Calculated properties

1. FePt2Ni9 in P4/mmm, #123: WC calculated VBM–CBM gap 0.00 eV
2. TiGe3O8 in Immm, #71, on the lattice of SiGe3O8: LDA calculated VBM–CBM gap 1.74 eV
3. CdSiSeTe2, sheet, -1% uniaxial strain in its plane, at right angles to a shortest lattice vector: PBE calculated VBM–CBM gap 0.00 eV
4. CrVCN in P4/mmm, #123: PBEsol calculated VBM–CBM gap 0.00 eV
5. PbGa2O4 in Cc, #9, +1.5% biaxial strain in the (001) plane: PBEsol calculated VBM–CBM gap 3.33 eV
6. ordered In0.5Ga0.5As in R-3m, #166, on the lattice of InGaSb2: r²SCAN calculated VBM–CBM gap 0.00 eV [measured: unstrained In0.5Ga0.5As (alloy, F-43m): band gap 0.75 eV]
7. HfSiO4 in P-3m1, #164: LDA calculated VBM–CBM gap 3.81 eV [measured: HfSiO4 (amorphous): band gap 6.0 eV]
8. GeTiO4 in Cmmm, #65: PBE0 calculated VBM–CBM gap 3.39 eV
9. ordered Al0.25Ga0.75N in Cc, #9: PBEsol calculated VBM–CBM gap 2.42 eV [measured: Al0.25Ga0.75N (alloy, P63mc): band gap 3.95 eV (film, 106 nm, 300 K, spectroscopic ellipsometry)]
10. corundum-type Mg4Ta2O9, +2.4% biaxial strain in the (11-20) plane: HSE06@PBE calculated VBM–CBM gap 6.17 eV
11. elpasolite Cs2AgSbCl6, +2% biaxial strain in the (110) plane, other dimensions held: PBEsol calculated VBM–CBM gap 1.16 eV
12. ReMoO6 in P4/nmm: r²SCAN calculated VBM–CBM gap 0.00 eV
13. WN in P63mc, #186, +4.5% biaxial strain in the (0001) plane: optB88-vdW calculated VBM–CBM gap 0.00 eV
14. Zr4CN3 in R-3m, #166: r²SCAN calculated VBM–CBM gap 0.00 eV
15. ordered Ba0.5Sr0.5O in R-3m, #166, -3.6% biaxial strain in the (11-20) plane, other dimensions held: PBEsol calculated VBM–CBM gap 2.15 eV
16. Mo2TiSe6 in P-3m1, #164: r²SCAN calculated VBM–CBM gap 0.00 eV
17. B1 HfN, at 6 GPa: AM05 calculated VBM–CBM gap 0.00 eV [measured: HfN (Fm-3m) at ambient pressure: band gap 0 eV (a metal, no gap)]
18. WO3 in Pm-3m, +1% biaxial strain in the (110) plane: GW (G0W0 from LDA) calculated VBM–CBM gap 1.15 eV [measured: unstrained WO3 (monoclinic, P21/c): band gap 2.8 eV]
19. CuPt-ordered GaAlAs2 in R3m, +3.6% uniaxial strain along [0001]: PBEsol calculated VBM–CBM gap 0.62 eV
20. KAlZr2O6 in Amm2, #38: PBEsol calculated VBM–CBM gap 3.27 eV
21. InGaS2, sheet, +3% biaxial strain in its plane: PW91 calculated VBM–CBM gap 1.48 eV
22. KNbO3 in P4mm, -2.25% uniaxial strain along [110], other dimensions held: r²SCAN calculated VBM–CBM gap 2.06 eV
23. Hf4TiC2N3 in R3m, #160, -1.5% uniaxial strain along [0001]: rSCAN calculated VBM–CBM gap 0.00 eV
24. BaPbTi2O6 in Pmm2, #25: LDA (VWN) calculated VBM–CBM gap 1.96 eV